[r²SCAN] Cu3Ru (No. 65): ΔEf = 0.2 eV per atom
[GGA-PBEsol] HgTe5Zn4 (No. 119): directionally averaged hole effective mass (harmonic mean) = 0.138 m_e, G_Hill = 21.51 GPa, Hill-averaged Young's modulus = 56.21 GPa, c11 = 82.00 GPa, c12 = 23.84 GPa
[optB86b-vdW] CoAuIn3 (P3m1), at 3 GPa: cell volume per atom = 19 Å³/atom
[PET-MAD-S 1.6 (machine-learned potential)] As2SiZn (No. 160), +2% biaxial strain in the (11-20) plane: cell volume per atom = 22 Å³/atom
[GGA-PBEsol] L12 Co3Ti, -1.2% biaxial strain in the (110) plane: total magnetic moment per atom = 0.1 μB/atom
[PET-MAD-S 1.6 (machine-learned potential)] PbCd3Se2Te2 (Amm2): ΔEf = -0.6 eV per atom
[HSE] LaIr3Pt2 (P6/mmm): N(E) within ~0.2 eV of EF = 0.539 states/eV per atom, G_Hill = 103.9 GPa, Hill-averaged Young's modulus = 270.9 GPa, c11 = 341.1 GPa, c12 = 177.5 GPa, c13 = 148.6 GPa
[r2SCAN+D3(BJ)-ATM] KAlSnO4 (I-4): electron effective mass m* = 0.50 m_e
[r²SCAN] Mg4Se2SnTe3 (No. 160), +1% biaxial strain in the (0001) plane (remark: without LO-TO splitting): highest phonon wavenumber at q = 0 (without LO–TO splitting) = 285 1/cm
[HSE] AuBa2Cd3Ge4 (No. 21): N(E) within ~0.2 eV of EF = 0.165 states/eV per atom
[DFT-LDA] CGe2Sn (No. 160), at 6 GPa: cell volume per atom = 17 Å³/atom
[PET-OMAD-S (machine-learned potential)] As2Li4Sr (No. 166): ΔEf = -0.9 eV per atom
[HSE] Be2PbSb4Sn (No. 82): N(E) within ~0.4 eV of EF = 0.050 states/eV per atom, excess enthalpy over a mechanical mixture of I-42d BeSnSb2 and I-42d BePbSb2 = 1.069 meV atom⁻¹
[BEEF-vdW] LaNiZr2 (No. 123): ΔEf = -0.1 eV per atom
[WC] Ag2In (No. 63), +0.75% biaxial strain in the (001) plane: N(E) within ~0.2 eV of EF = 0.270 states/eV per atom
[HSE] CaTe (P63/mmc), +1.5% uniaxial strain along [1-100], other dimensions held: calculated band gap = 2.5 eV [expt.: unstrained CaTe (Fm-3m): optical gap 4.1 eV]